Simulation summary

We ran Stillinger-Weber (force field) on greenockite (cadmium sulfide) (-2.25% uniaxial strain along [1-100]) and found that its mean atomic volume is 24.5 Å3/atom. As measured, unstrained CdS (P63mc) has a volume of 25.12 Å³/atom (diffraction).
When Be4Te3Se in Amm2 is calculated with BEEF-vdW, the mean atomic volume is 22.6 Å3/atom.
We ran TM on MoZnSb in I4mm and found that its mean atomic volume is 16.7 Å3/atom.
When LiZrPtGa in F-43m (+3% biaxial strain in the (001) plane) is calculated with r2SCAN, the mean atomic volume is 16.1 Å3/atom.